Computed values

trigonal PtNi3Cu2 [P-3m1, #164]; optB88-vdW; electronic DOS in a window of about ±0.4 eV centered on the Fermi energy: 1.269 states/eV per atom; spin polarisation near the Fermi level: -32.08 %; largest atomic spin magnetic moment: 0.422 Bohr magnetons
monoclinic C8H7NO2 [P2_1, #4]; rVV10; harmonic mean of the directional hole effective masses: 2.264 m_e
Ag2SbOF5 [Imm2]; WC (remark: doubtful: it includes the strain energy of another functional's geometry); E_form: -1.5 eV/atom
tetragonal Mn5SeTe4 [I-4m2, #119]; HSE (remark: not the ground state); ρ_calc: 4.537 g/cm^3; average distance from each atom to its closest neighbor: 2.725 angstrom; a-axis lattice constant: 4.481 angstrom; cell length c: 31.51 angstrom; mean distance between the manganese site and the 4 closest atoms: 2.740 angstrom
tetragonal Mn2RuAuSb2 [P-4m2, #115], +2% uniaxial strain parallel to [110]; PBEsol+DMFT; largest long-lived d-shell local moment in the paramagnetic state: 3.777 Bohr magnetons; largest instantaneous d-electron local moment: 3.891 Bohr magnetons
ZrMo2O8 [C2/m], +1.6% uniaxial strain along [001]; r²SCAN+D3(BJ); V/N: 15 Å3/atom [observed: unstrained ZrMo2O8 (C2/c): volume 13.00 Å³/atom (diffraction)]
tetragonal Sr3CaZr4O12 [P-42m, #111]; r²SCAN (remark: doubtful); harmonic mean of the directional hole effective masses: 2.885 m_e
orthorhombic U3O8 (uranium(V,VI) oxide) [Cmmm, #65], optimized from a Cmmm geometry; PBEsol+SOC (remark: doubtful); electronic DOS in a window of about ±0.4 eV centered on the Fermi energy: 0.945 states/eV per atom; largest atomic spin magnetic moment: 0.404 Bohr magnetons; magnitude of the largest atomic orbital magnetic moment: 0.572 Bohr magnetons
wolframite-type magnesium tungsten oxide [P2/c, #13], +1% biaxial strain parallel to (001); r²SCAN+rVV10; V/N: 11 Å3/atom [observed: unstrained MgWO4 (P2/c): volume 10.98 Å³/atom (diffraction)]
tetragonal NpGe3 [P4/mmm, #123]; BEEF-vdW; V/N: 19 Å3/atom
cubic YGaCl6 [Fm-3m, #225]; HSE; theoretical direct band gap: 3.712 eV; arithmetic mean of the Voigt and Reuss shear moduli: 20.74 GPa; polycrystalline Young's modulus (Hill): 53.79 GPa; C11: 102.1 GPa; C12: 15.10 GPa; C44: 11.99 GPa
orthorhombic Pb2ZrSnO6 [Pmm2, #25]; MS1; harmonic mean of the directional hole effective masses: 1.016 m_e
tetragonal BeMnS2 [I-42d, #122], 3 GPa; HSE; net spin moment: 0.0 μB/atom
AgHg2GaTe4 [I-4]; r²SCANh; theoretical bandgap energy: 0.5 eV
monoclinic C5FeO5 [C2/c, #15]; HSE06+D3 (remark: doubtful); harmonic mean of the directional hole effective masses: 6.814 m_e
Ca2FeBiO6 [C2/m]; LAK (remark: not the ground state; doubtful: it includes the strain energy of another functional's geometry); E_form: -2.2 eV/atom